| Crystal | Space group | System | experimental value | Theory | Remark | V/N [Å³ per atom] |
|---|---|---|---|---|---|---|
| HgPbS<sub>2</sub> | P-4m2, no. 115 | under 0.5 GPa | - | LDA | - | 28.5 |
| PbIn4P4Se | R3m | - | - | r²SCAN+rVV10 | - | 27.6 |
| Sc<sub>6</sub>As<sub>2</sub>PSe<sub>3</sub> | C2/m, no. 12 | -1.2% strain applied along the [100] axis | - | PBEsol | - | 19.2 |
| chalcopyrite CuGaS2 | I-42d | - | volume = 18.72 Å³/atom (diffraction) | r2SCAN | - | 18.6 |
| Fr6H2BrCl3 | Cm | -1.5% biaxial strain in the (100) plane | - | r2SCAN | - | 42.6 |
| NbCoSi | F-43m, no. 216 | - | - | MS2 | - | 14.5 |
| germanium tetrafluoride | I-43m, no. 217 | - | volume = 16.50 Å³/atom (diffraction) | PBEsol+D3 | - | 15.8 |
| K<sub>2</sub>WO<sub>2</sub>F<sub>4</sub> | C2/m, no. 12 | - | - | optB88-vdW | - | 15.2 |
| CdHg3SeTe3 | R3m | - | - | MS-B86bl | - | 34.0 |
| Ta<sub>4</sub>W | R-3m, no. 166 | -4.5% strain applied along the [11-20] axis | - | PBEsol | - | 17.0 |
| Ba<sub>2</sub>Cd<sub>3</sub>Ge | R-3m, no. 166 | - | - | PET-MAD-S 1.6 (machine-learned potential) | - | 28.4 |
| Hg<sub>2</sub>Cd<sub>3</sub>SSe<sub>4</sub> | Imm2, no. 44 | - | - | r²SCANh | - | 28.2 |
| SrZnSb | P63/mmc | - | - | BEEF-vdW | - | 29.1 |
| LaCuGa | C2/m | - | - | SevenNet-l3i5 (machine-learned potential) | - | 21.8 |
| La<sub>2</sub>MnCo<sub>3</sub>Ge<sub>4</sub> | C222, no. 21 | - | - | r2SCAN | - | 18.0 |
| TaNbCo<sub>4</sub>Al<sub>6</sub> | I4/mmm, no. 139 | ε<sub>biax</sub> = -1% in the (100) plane | - | r2SCAN | - | 12.8 |
| Cd<sub>2</sub>ZnTe<sub>3</sub> | P3m1, no. 156 | ε<sub>biax</sub> = +0.5% in the (0001) plane | - | HSE06 | - | 33.4 |
| In<sub>3</sub>AlP<sub>3</sub>As | R3m, no. 160 | - | - | SevenNet-0 (machine-learned potential) | - | 25.7 |
| HfVN2 | Pmmn | - | - | PET-OMat-S (machine-learned potential) | not the ground state | 10.4 |
| magnesium telluride | P4<sub>2</sub>/mnm, no. 136 | under 1.5 GPa | MgTe (P63mc) at ambient pressure: volume = 32.42 Å³/atom (diffraction) | LDA | - | 32.4 |
| LiAuSb<sub>2</sub> | C2/m, no. 12 | - | - | r2SCAN | - | 22.2 |
| AlSnO<sub>3</sub> | P-31m, no. 162 | - | - | r2SCAN | - | 13.8 |
| HfZr3Pd8 | Immm | - | - | PBEsol | - | 16.7 |
| V<sub>6</sub>IrAl | Pm-3, no. 200 | - | - | AM05 | - | 13.2 |
| MgAg2SnS4 | I-4 | - | - | PBEsol | - | 23.2 |
| Li<sub>2</sub>Ag<sub>2</sub>TiSe<sub>4</sub> | C222, no. 21 | - | - | rMS-RPBEl | - | 27.6 |
| Y<sub>2</sub>ZnSi | Amm2, no. 38 | - | - | HSE12 | - | 23.1 |
| MgZn<sub>4</sub>Te<sub>4</sub>S | I-4, no. 82 | - | - | PET-MAD-S 1.6 (machine-learned potential) | - | 27.3 |
| NaLaLi2Cl6 | R3 | - | - | HSE06 | - | 24.5 |
| BaSb<sub>2</sub>Al<sub>2</sub>O<sub>7</sub> | R32, no. 155 | -1.2% strain applied along the [11-20] axis | - | PET-OMat-S (machine-learned potential) | - | 17.8 |
| SrC<sub>6</sub> | R-3m, no. 166 | - | - | LDA | - | 11.0 |
| TaAl | Cmcm | - | - | PBEsol | - | 16.4 |